Benchmark for C2H12Cl2N8O10Sr (P-1)

### Volume
| source | value | notes |
|---|---|---|
| r²SCAN+rVV10 | 10.19 Å³/atom | calculated |
| experiment | 10.60 Å³/atom | 153 K, diffraction |